DFT results

crystal; space group; case; lab value; theory; remark; result
BaPb2Te3; P-3m1; on the lattice of BaSn2Te3; -; r²SCAN; -; calculated energy gap 1.59 eV
Be3MgS2Se2; R3m; -; -; LAK; -; calculated energy gap 2.82 eV
Be3ZnTe4; P-43m; -; -; r²SCAN; -; "density 5.186 g/cm³; avg. NN distance rNN 2.488 Å; lattice parameter along the a axis 5.779 Å; mean interatomic distance between zinc and its 4 nearest neighbouring atoms 2.598 Å; mean interatomic distance between beryllium and its 4 nearest neighbouring atoms 2.472 Å"
ZrSSe; R-3m; on the lattice of PtSSe; -; r²SCAN+D3(BJ); -; density of states within about 0.2 eV of the Fermi energy 0.075 states/eV per atom
zircon-type LuVO4; I41/amd; -; -; GGA-PBEsol; -; "average ε∞ 4.494; mean long-wavelength refractive index 2.120; Δn (ne − no) 0.195"
FeAsO4; I4_1md; -; FeAsO4 (P21/c): volume 12.36 Å³/atom (diffraction); PET-OMat-S (machine-learned potential); -; V/N 9.9 Å^3/atom
GaAl2N3; I4/mmm; +0.8% biaxial strain in the (001) plane; -; r²SCAN; -; "lattice parameter along the a axis 2.924 Å; length of lattice vector c 12.24 Å; density 5.261 g/cm³; avg. NN distance rNN 2.016 Å; shortest center-to-vertex distance in the Ga coordination polyhedron 2.067 Å; distance from Ga to its farthest first-shell neighbor 2.074 Å"
LiTaIrAl; F-43m; biaxial ε∥ = +4.5%, (001) plane; -; r²SCAN+D3(BJ); -; minimum optical phonon frequency ω_min at the Γ point (imaginary modes negative) 149.5 cm⁻¹
Sc5GaN6; P2/m; -; -; rMS-RPBEl; -; hole effective mass (harmonic mean over directions) 0.404 m₀
CuZnHgBTe4; I-4; -; -; GGA-PBEsol; -; V/N 25.5 Å^3/atom
V3Ta2MoC6; P4mm; -; -; GGA-PBEsol; -; "density of states within about 0.4 eV of the Fermi energy 0.488 states/eV per atom; shear modulus (VRH average) 213.2 GPa; Young's modulus (Voigt–Reuss–Hill average) 524.7 GPa; C11 628.0 GPa; C12 252.4 GPa; C13 123.3 GPa"
Pt2Al3; P-3m1; -; -; HSE; -; density of states within about 0.2 eV of the Fermi energy 0.152 states/eV per atom
Ti3CuZn2; P4mm; -; -; GGA-PBEsol; -; bulk modulus B0 123 GPa
HfNbSiN; R3m; -; -; r²SCAN; -; "density of states within about 0.2 eV of the Fermi energy 0.242 states/eV per atom; avg. Fermi velocity vF 3.866 10⁵ m/s; direction-averaged ωp 2.611 eV; ħω_p,ab 2.820 eV; Drude plasma frequency for light polarized along c 2.132 eV; direction-averaged ρλ 33.05 10⁻¹⁶ Ω m²"
BaSrBiI; R3m; -; -; r²SCAN+SOC; -; hole effective mass (harmonic mean over directions) 0.399 m₀
ordered Sn0.75Ge0.25S; Pm; -; Sn0.75Ge0.25S (Pnma): band gap 1.27 eV (nanostructure, diffuse reflectance); HSE; -; calculated energy gap 1.14 eV
Co4Ga3Ge; P4/mmm; +0.5% uniaxial strain along [110]; -; GGA-PBEsol; -; total magnetic moment per atom 0.19 Bohr magnetons per atom
Zr2RuIn; P4/mmm; -; -; r²SCAN; -; V/N 19.9 Å^3/atom
NiGaP; F-43m; -; -; AM05; -; minimum optical phonon frequency ω_min at the Γ point (imaginary modes negative) 220.5 cm⁻¹
CaCuAl; P-62m; -; -; GGA-PBEsol; -; V/N 19.3 Å^3/atom
Ti2CuGe; P4/mmm; on the lattice of Ti2CuSn; -; GGA-PBEsol; without LO-TO splitting; highest-frequency Γ mode without LO–TO splitting 286 cm⁻¹
Zr4IrGa; I422; -; -; PET-OMat-S (machine-learned potential); -; "shear modulus (VRH average) 23.06 GPa; Young's modulus (Voigt–Reuss–Hill average) 64.79 GPa; C11 144.6 GPa; C12 120.3 GPa; C13 89.78 GPa; C33 140.4 GPa"
InAl3P3Bi; P3m1; -; -; HSE; -; minimum optical phonon frequency ω_min at the Γ point (imaginary modes negative) 40.91 cm⁻¹
RhBr3; C2/m; at 1 GPa; -; HSE06+D3; without LO-TO splitting; highest-frequency Γ mode without LO–TO splitting 274 cm⁻¹